Computed values

When unstrained TaO2F (perovskite-type with empty A site, Pm-3m) is measured, the band gap is 4.1 eV (powder, diffuse reflectance). tetragonal TaO2F (tantalum dioxyfluoride) in P4/mmm, No. 123 (-3.6% uniaxial deformation along [001]) was studied in HSE06@PBE, where its calculated energy band gap equals 3.32 eV.
rhombohedral Co3NiSi8 in R-3m, No. 166 (+0.5% uniaxial deformation along [11-20]) was studied in DFT-PBE, where its DOS near EF (about ±0.4 eV) equals 0.279 states/eV per atom, its strain-induced change in total energy equals 0.182 meV atom⁻¹ and its longitudinal stress in uniaxial tension (+) or compression (−) equals 0.963 GPa.
In experiments on unstrained Co (fcc, Fm-3m), the saturation moment per atom is 1.753 μB (0 K). Within DFT-PBEsol, Co in Fm-3m (-1% uniaxial strain along [110]) is found to have a total magnetic moment per atom of 1.61 μB/atom.
In experiments on Os (P63/mmc), the volume is 13.98 Å³/atom (diffraction). Within CHGNet 0.3.0 (machine-learned potential), hcp osmium is found to have an average volume per atom of 14.4 Å³/atom.
Within DFT-r2SCAN, tetragonal Sr2MgWO6 (strontium magnesium tungstate) in I4/m, No. 87 (+1% (001) biaxial strain) is found to have a strain-induced change in total energy of 1.905 meV atom⁻¹ and an average of the two in-plane principal stresses (tension taken as positive) of 2.427 GPa.
Within PET-OMat-S (machine-learned potential), rhombohedral InBNSb in R3m, No. 160 is found to have an arithmetic mean of the Voigt and Reuss shear moduli of 43.39 GPa, an isotropic Young's modulus in the Voigt–Reuss–Hill (VRH) scheme of 110.8 GPa, an elastic stiffness coefficient c11 of 158.0 GPa, an elastic stiffness coefficient c12 of 52.34 GPa, an elastic stiffness coefficient c13 of 35.88 GPa and an elastic stiffness coefficient c33 of 182.3 GPa.
MnAl3 in Pm-3m was studied in DFT-PBEsol, where its Debye temperature from elastic wave velocities equals 581.5 K.
As measured, unstrained ZnSe (cubic, F-43m) has a density of 5.262 g/cm³ (single crystal, 298 K). ZnSe (zinc(II) selenide) (+0.5% (001) biaxial strain) was studied in DFT-PBE, where its theoretical density equals 5.071 g cm⁻³, its mean distance to the closest neighbouring atom equals 2.485 Å, its minimum distance from Se to its nearest neighbors equals 2.485 Å and its longest Se bond length in the first coordination shell equals 2.485 Å.